In₂MnSn₂S₆ (indium manganese tin sulfide) [C2/m, no. 12] / MACE-MPA-0 (machine-learned potential) / formation energy -0.47 eV/atom
La4Ag2InGa [R-3m] / PET-OMat-S (machine-learned potential) / elastic constant C44 11.67 GPa / Poisson's ratio (Hill average) 0.366 / longitudinal speed of sound in a polycrystal 3.071 km/s / transverse speed of sound in a polycrystal 1.413 km/s / elastic Debye temperature 154.8 K
HgIn₄Sb₄Se [R3m, no. 160] / PBE0 / calculated band gap 0.73 eV
ordered Hf₀.₅Zr₀.₅WSi [Amm2, no. 38], lattice parameters set to HfTiW₂Si₂ values / DFT (PBEsol) / density of states within about 0.2 eV of the Fermi level 0.567 states/eV per atom
Sr₂PbO₄ (strontium orthoplumbate) [P2₁/c, no. 14], lattice parameters set to Sr₂GeO₄ values / DFT (PBEsol) / calculated smallest direct gap 1.780 eV [expt.: Sr2PbO4 (Pbam): optical gap = 1.75 eV (roughly, at room temperature, by diffuse reflectance, on a powder)]
ZrCdAl₂ intermetallic [P4/mmm, no. 123], lattice parameters set to ZrGaAl₂ values / MACE-MPA-0 (machine-learned potential) / elastic constant C44 95.55 GPa / Poisson's ratio (Hill average) 0.272 / longitudinal speed of sound in a polycrystal 6.696 km/s / transverse speed of sound in a polycrystal 3.750 km/s / elastic Debye temperature 483.5 K
BaCaClP [R3m, no. 160] / DFT (PBEsol) / elastic constant C13 21.93 GPa / elastic constant C33 47.26 GPa / elastic constant C44 16.14 GPa / Poisson's ratio (Hill average) 0.288 / longitudinal speed of sound in a polycrystal 4.004 km/s / transverse speed of sound in a polycrystal 2.184 km/s
NiVO₄ (nickel vanadium oxide) [C2/m, no. 12], uniaxial strain ε = -1.5% along [010] / DFT (r2SCAN) / longest distance from V to its first shell of neighbours 1.689 Å / mean transverse strain 0.820 %
MnS [Fm-3m] / DFT (PBEsol) (remark: not the ground state) / elastic constant C12 14.79 GPa / elastic constant C44 34.93 GPa / largest spin moment on one atom 3.865 μB / Poisson's ratio (Hill average) 0.198 / longitudinal speed of sound in a polycrystal 5.090 km/s / transverse speed of sound in a polycrystal 3.123 km/s [expt.: C12 = 74 GPa (NaCl structure), C44 = 52 GPa (NaCl structure), ordered moment = 5 μB (α, for Mn, 4.2 K)]
HfAuMn intermetallic [I4mm, no. 107], lattice parameters set to HfPdMn values / DFT (PBEsol) / mean distance to the nearest neighbour 2.723 Å / mean distance from the Au site to its 14 nearest neighbours 2.943 Å
Mg₄Pd₃In intermetallic [P4/mmm, no. 123] / PET-MAD-S 1.6 (machine-learned potential) / volume 17.0 Å³/atom
B20 AlPt [P2₁3, no. 198] / hybrid DFT (HSE06) / volume 14.5 Å³/atom
Cr₂Cu₂S₆Sb [C2/m, no. 12], magnetic moments in a 120° spiral / DFT (PBEsol) / mean distance to the nearest neighbour 2.232 Å
ordered Ti₅Ta₀.₅Nb₀.₅ [C2/m, no. 12], +3.6% biaxial strain parallel to (001) / HSE12s / calculated band gap 0.00 eV
HfTe₅ (hafnium pentatelluride) [Cmcm, no. 63], uniaxial strain ε = -3% along [100] / PET-MAD-S 1.6+D3(BJ) (machine-learned potential) / energy relative to the unstrained cell 5.971 meV/atom / uniaxial stress, positive in tension -1.959 GPa
Bi₂O₂Te (bismuth oxytelluride) [I4/mmm, no. 139] / N12 / density of states within about 0.4 eV of the Fermi level 0.071 states/eV per atom
ordered InP₀.₈Sb₀.₂ [I4̄m2, no. 119], uniaxial strain ε = -1.5% along [001] / DFT (r2SCAN) / volume 27.3 Å³/atom
N₂SeSn₂ [P6₃/mmc, no. 194] / AM05 (remark: doubtful: it includes the strain energy of another functional's geometry) / formation energy 0.25 eV/atom
ordered SnSe₀.₇₅Te₀.₂₅, two-dimensional crystal / hybrid DFT (HSE06) / electron affinity 3.24 eV
MgO₆Si₂Sn [R3̄, no. 148] / MACE-MPA-0 (machine-learned potential) (remark: doubtful: it includes the strain energy of another functional's geometry) / formation energy -2.44 eV/atom
Ni₅Al₆ intermetallic [Immm, no. 71] / r2SCAN+rVV10 / density of states within about 0.4 eV of the Fermi level 0.389 states/eV per atom
Lu3CuSiSe7 [P63], on the lattice of La3CuSiSe7 / N12 / hole mass (harmonic mean over directions) 0.931 m_e
BrH₃Pb [Cmc2₁, no. 36], under an applied pressure of 2.5 GPa / rev-vdW-DF2 / calculated smallest direct gap 3.114 eV
TiMo2 [Fd-3m] / DFT (PBEsol) / density of states within about 0.2 eV of the Fermi level 0.575 states/eV per atom / shear modulus (Hill average) 67.34 GPa / Young's modulus (Hill average) 182.3 GPa / elastic constant C11 280.5 GPa / elastic constant C12 171.6 GPa / elastic constant C44 77.60 GPa
NbSSe [P3̄m1, no. 164], P3̄m1 ordering, 25% unlike pairs / HSE06+D3(BJ) / calculated band gap 0.00 eV
VBr₃ (vanadium tribromide) [C2/m, no. 12], magnetic moments reversed on every other (100) plane / SOGGA11 / magnetic moment 0.00 μB/atom
B19 NbPt / DFT (r2SCAN) / longest distance from Pt to its first shell of neighbours 2.899 Å
ordered Mg₀.₄Cd₀.₄Zn₀.₂Se [Imm2, no. 44] / DFT (r2SCAN) / formation energy -1.05 eV/atom
ZnO [F-43m], +1.12% shear strain between [110] and [001] / PBEsol+U / energy relative to the unstrained cell 0.269 meV/atom / shear stress 0.724 GPa
Hf₂IrGe₂ (hafnium iridium germanide) [P4/mbm, no. 127] / DFT (r2SCAN) / formation energy -0.79 eV/atom
Sr₂FeZnO₆ (strontium iron zinc oxide) [Fm3̄m, no. 225], under an applied pressure of 9 GPa / DFT (PBEsol) / volume 10.9 Å³/atom
Rb₂VBr₅ (rubidium vanadium bromide) [I4mm, no. 107], uniaxial strain ε = -0.8% along [001] / DFT (r2SCAN) (remark: doubtful: the average over energy may be far from the value at the Fermi level itself, and can even change the other way) / density of states within about 0.2 eV of the Fermi level 0.697 states/eV per atom